Simulation summary

MgMn<sub>4</sub>O<sub>8</sub> (space group No. 44) | hybrid DFT (HSE06) | computed lowest direct bandgap: 2.55 eV | calculated density: 4.36 g cm⁻³ | signed distance to the hull of all other phases (positive above): 45 meV/atom
MgCdTe<sub>2</sub> (space group No. 156) | hybrid DFT (HSE06) | computed lowest direct bandgap: 2.22 eV | computed band gap with SOC: 1.93 eV
Hg<sub>2</sub>BeTe<sub>3</sub> (space group No. 9) | hybrid DFT (HSE06) | computed lowest direct bandgap: 1.17 eV | computed band gap with SOC: 0.89 eV
Ho<sub>3</sub>SbO<sub>7</sub> (space group No. 63) | hybrid DFT (HSE06) (remark: 4f levels left out) | computed lowest direct bandgap: 5.05 eV | computed band gap with SOC: 4.73 eV
CuIn3Se5 (space group C2221) | hybrid DFT (HSE06) | computed lowest direct bandgap: 0.90 eV | computed band gap with SOC: 0.85 eV | calculated density: 5.39 g cm⁻³ | signed distance to the hull of all other phases (positive above): 7 meV/atom [lab value: CuIn3Se5 (phase not stated): band gap 1.18 eV (ordered vacancy compound)]
Ba<sub>4</sub>Nb<sub>2</sub>O<sub>9</sub> (space group No. 150) | hybrid DFT (HSE06) | computed lowest direct bandgap: 5.25 eV
gadolinium gallium garnet (space group No. 230) | hybrid DFT (HSE06) | computed lowest direct bandgap: 5.17 eV | computed band gap with SOC: 5.14 eV [lab value: band gap 5.66 eV (single crystal, spectroscopic ellipsometry and transmittance)]
BaGaAlS<sub>4</sub> (space group No. 125) | hybrid DFT (HSE06) | computed lowest direct bandgap: 4.18 eV | computed band gap with SOC: 3.77 eV
K<sub>4</sub>OI<sub>2</sub> (space group No. 139) | hybrid DFT (HSE06) | computed lowest direct bandgap: 2.49 eV
TbScS<sub>3</sub> (space group No. 62) | hybrid DFT (HSE06) (remark: 4f levels left out) | computed lowest direct bandgap: 2.94 eV | computed band gap with SOC: 2.73 eV
spinel MgRh<sub>2</sub>O<sub>4</sub> | hybrid DFT (HSE06) | computed lowest direct bandgap: 3.14 eV | calculated density: 6.34 g cm⁻³ | signed distance to the hull of all other phases (positive above): -64 meV/atom
Ba<sub>3</sub>Sr<sub>4</sub>O<sub>7</sub> (space group No. 71) | hybrid DFT (HSE06) | computed lowest direct bandgap: 3.86 eV